DFT results

At the r2SCAN level, the (010) surface of RhNiCu2 (C2/m) (6.4 Å film) (remark: doubtful) shows a work function of 4.50 eV.
According to HISS, the (110) surface of Sc3TiIr4 (P4/mmm) (8.7 Å film) has a work function of 4.33 eV.
According to r²SCAN+SOC, Al5Rh4Ru(110) surface (P4/mmm) (8.4 Å thick) has a work function of 4.79 eV.
At the r2SCAN level, Co2NbB2(010) surface (Cmc21) (14.2 Å thick) shows a work function of 4.40 eV.
At the BEEF-vdW level, AlGa2Ca(001) surface (Pnma) (5.6 Å thick) shows a work function of 3.91 eV.
At the HSE06 level, Al3RhIr2Zr3(10-10) surface (P-62m) (18.3 Å thick) shows a work function of 3.99 eV.
According to LDA, a (100) thin film of Al2Zn2Ca (thickness of about 8 Å, with substitution of the outermost Al by Si) has a work function of 4.08 eV.
According to SG4, Al5Ni2Zr(100) surface (I4/mmm) (6.0 Å thick) (remark: doubtful: the k-mesh, or the interpolation on it, may be too coarse) has a work function of 4.37 eV.
According to r2SCAN, Nb3CN2(10-10) surface (P-62m) (8.9 Å thick) has a work function of 4.02 eV.
At the r²SCAN+D3(BJ)-ATM level, the (001) surface of YCu4 (I4/mmm) (4.4 Å film) shows a work function of 3.25 eV.
At the PBEsol level, the (110) surface of RbKAuAs (Ama2) (7.3 Å film) shows a work function of 2.51 eV.
At the HSE06 level, RhIr5(110) surface (Amm2) (5.8 Å thick) shows a work function of 5.04 eV.
At the optB86b-vdW level, AgPtO2(010) surface (C2/m) (7.7 Å thick) shows a work function of 5.42 eV.
At the HSE06 level, WTiP2(11-20) surface (P-3m1) (11.2 Å thick) shows a work function of 4.42 eV.
At the r²SCAN+D3(BJ)+SOC level, the (111) surface plane of Te (tellurium) (Pm-3m) (10.9 Å thick) (remark: doubtful) shows a work function of 5.41 eV. Measurements on Te (phase not stated) find a work function of 4.95 eV (listed as electronic, not thermal, work function).
According to HSE06, a (101) thin film of Fe8N (thickness of about 8 Å, with substitution of the outermost Fe by Mn) (remark: doubtful) has a work function of 4.33 eV.
At the PBEsol level, YLa2Mg(100) surface (I-4m2) (7.4 Å thick) shows a work function of 3.08 eV.
At the r2SCAN level, Al2Ir3Mo(110) surface (P4/mmm) (8.1 Å thick) shows a work function of 4.87 eV.
According to LDA, the (100) surface of Zr3Se (I-4) (11.0 Å film) has a work function of 3.61 eV.
At the r2SCAN level, the (010) surface of Sc5BiTe4 (Immm) (8.8 Å film) shows a work function of 3.25 eV.
According to r2SCAN, CoV5(010) surface (Cmmm) (18.3 Å thick) has a work function of 4.88 eV.
At the HISS level, AuZr2Ge2(100) surface (P4/mbm) (6.8 Å thick) shows a work function of 3.44 eV.
According to MS1, I replacing Te (6-fold site) in a sheet of Bi3Te4 (6.25% I substitution) has a work function of 4.39 eV.
According to AM05, the (001) surface of Ti3Ni2Si4 (C2/m) (20.4 Å film) has a work function of 3.59 eV.
According to r²SCAN+rVV10, ordered Hf0.2Ti0.8C(110) surface (I4/mmm) (6.6 Å thick) has a work function of 4.28 eV.
According to HSE03, the (10-10) surface of Sr6RhSb2 (P-62m) (15.0 Å film) has a work function of 2.40 eV.
According to TM, the (10-10) surface of TaAl (P63/mmc) (12.6 Å film) has a work function of 4.43 eV.
At the HSE12s level, the (101) surface of Sc2RuZn2 (I4/mmm) (12.6 Å film) shows a work function of 3.14 eV.
According to r2SCAN, the (111) surface of Pd (Fm-3m) (4.5 Å film) has a work function of 5.23 eV. In experiments on it, the work function is 5.55 eV ((111) face).
According to r2SCAN, AlAgLa4(110) surface (P4/mmm) (8.2 Å thick) has a work function of 3.09 eV.
According to r²SCAN+SOC, Ga5Cu2Ba(010) surface (Immm) (7.1 Å thick) (remark: doubtful) has a work function of 3.65 eV.
According to LDA, Ta2TiGe3Si3(001) surface (C2) (20.0 Å thick) has a work function of 4.48 eV.